Computed values

| Formula | Space group | Case | Functional | Remark | Theoretical energy gap [eV] | expt. |
|---|---|---|---|---|---|---|
| cubic HfAgZn2 | Fm-3m | on the lattice of LaAgZn2 | MS2 | - | 0.0 | - |
| CuAu-type copper indium sulfide | - | -0.8% biaxial strain in the (001) plane | DFT (PBEsol) | doubtful: the gap is so narrow that the bands may be crossed or inverted | 0.0 | unstrained CuInS2 (phase not stated): band gap 1.55 eV (77 K) |
| hexagonal Mo2WN | P63/mmc | - | hybrid DFT (HSE06) | - | 0.0 | - |
| In5GaAs3Sb3 | Pmm2 | -0.75% biaxial strain in the (100) plane | hybrid DFT (HSE06) | - | 0.2 | - |
| tetragonal MgPb2ZnS4 | I-4 | - | hybrid DFT (HSE06) | doubtful: the cell's symmetry or starting geometry may have kept it from a lower structure | 1.7 | - |
| triclinic C40H24S2 | P-1 | at 1 GPa | MN12-SX | - | 1.1 | C40H24S2 (P-1): optical gap 1.81 eV (film, UV-vis absorption onset) |
| monoclinic Al4PAsSb2 | Cm | - | RS-DDH | - | 1.4 | - |
| C28H14Cl2N4 | P-1 | - | HSE06+D3(BJ) | - | 0.3 | - |
| Ta11Cr | Cmmm | at 12 GPa | mBEEF | - | 0.0 | - |
| orthorhombic TiSiO4 (titanium orthosilicate) | Pmmm | - | PBE0 | - | 3.6 | - |
| monoclinic C7H6As2 | P21 | on the lattice of C7H6P2 | r2SCAN+rVV10 | - | 2.0 | - |
| orthorhombic LuSeCl | Pmmn | - | LMBJ | - | 3.3 | - |
| tetragonal Zn2SnSiAs4 | I-4 | - | DFT (PBEsol) | - | 0.5 | - |
| rhombohedral MgLa2FeSe6 | R-3 | - | DFT (r2SCAN) | - | 0.0 | - |
| monoclinic MgCd2HgSTe3 | Pm | on the lattice of MgZn2HgSTe3 | hybrid DFT (HSE06) | - | 1.0 | - |
| MgC2 | P42/mnm | - | r2SCANh | - | 3.6 | - |
| monoclinic RhPd2Pt2 | C2/m | on the lattice of RhNi2Pt2 | PBEsol+SOC | - | 0.0 | - |
| C6H4BClF3NO2 | C2/c | - | HSE06+D3 | - | 5.1 | - |
| tetragonal Na3MoO4 | I-42m | on the lattice of Na3CrO4 | hybrid DFT (HSE06) | - | 2.2 | - |
| V5CoSi2 | P-4m2 | +1.2% uniaxial strain along [110] | DFT (r2SCAN) | - | 0.0 | - |
| triclinic AgCuGa2Te3Se | P1 | P1 order with 67% unlike pairs | r2SCAN0 | - | 2.1 | - |
| tetragonal Zr3Au | P4/mmm | - | hybrid DFT (HSE06) | - | 0.0 | Zr3Au (Pm-3n): band gap 0 eV (a metal, no gap) |
| CuMnO2 | P-1 | -1% uniaxial strain along [100] | DFT (PBEsol) | - | 0.6 | - |
| Sr2Ni2As2N | C2/m | - | HISS | - | 0.0 | - |